- Pd7Sn (space group Fm-3m): HSE electronic density of states near the Fermi level (within about 0.2 eV) 0.742 states/eV per atom
- Mg2Hg2SSe3 (space group P3m1): GGA-PBEsol (remark: without LO-TO splitting) highest-frequency Γ mode without LO–TO splitting 344 cm-1
- InGa3AlP5 (space group R3m): HSE enthalpy of formation -0.50 eV/atom
- Mg3CaO4 (space group Pmmm): DFT-LDA calculated direct gap Eg,dir 3.970 eV
- NaRbKAs (space group F-43m): SCAN volume per atom 33.3 Å3/atom
- LiSc2NbO6 (space group R3), +3% biaxial strain in the (0001) plane: HSE (remark: without LO-TO splitting) highest-frequency Γ mode without LO–TO splitting 727 cm-1
- MgLi2SnSe3Te (space group Cm): r²SCAN volume per atom 27.2 Å3/atom
- WCu4 (space group I4/m): GGA-PBEsol ρλ perpendicular to the c-axis 12.72 10⁻¹⁶ Ω m², ρ × λ parallel to the c axis 13.60 10⁻¹⁶ Ω m², Poisson's ratio (Voigt–Reuss–Hill average) 0.410, polycrystalline P-wave velocity 4.614 km/s, polycrystalline transverse sound velocity 1.805 km/s, elastic Debye temperature θD 264.1 K
- Ta2TiCN2 (space group Ama2): HSE enthalpy of formation -0.99 eV/atom
- Mg2WO5 (space group Cmcm): GGA-PBEsol (remark: without LO-TO splitting) highest-frequency Γ mode without LO–TO splitting 869 cm-1
- Au6BSn2 (space group Fm-3m): GAM enthalpy of formation 0.16 eV/atom
- Y2Pt2Sn (space group Immm): r²SCAN (remark: without LO-TO splitting) highest-frequency Γ mode without LO–TO splitting 182 cm-1
- Ta3NbV4Al4 (space group Pmm2): GGA-PBEsol bulk modulus B 180 GPa
- GaN (gallium nitride) (space group P4_2/mnm): GGA-PBEsol volume per atom 11.9 Å3/atom [experiment: GaN (P63mc): volume = 11.52 Å³/atom (diffraction)]
- Ca3BPO3 (space group P63/mmc): r2SCAN+D4 CBM effective mass 0.93 m0
- BaSrMgTe3 (space group Cmcm): PET-MAD-S 1.6 (machine-learned potential) enthalpy of formation -1.74 eV/atom